zinc blende AlP (F-43m) by DFT (PBE) → static dielectric constant 10.4; vs experimental value: static permittivity 9.8 (compilation)
tetragonal KHF2, [100] axis strained uniaxially by -1.5% by DFT (PBE) → static dielectric constant 6.4
MgCdGa4O8 (F-43m), +1% (001) biaxial strain by DFT (PBE) → static dielectric constant 11.7
LaYO3 (P3m1), [1-100] axis strained by +2.4%, remaining dimensions unchanged by DFT (PBE) → static dielectric constant 27.4; vs experimental value: LaYO3 (Pnma): static permittivity 29 (film, La2O3 and Y2O3 combined 1:1)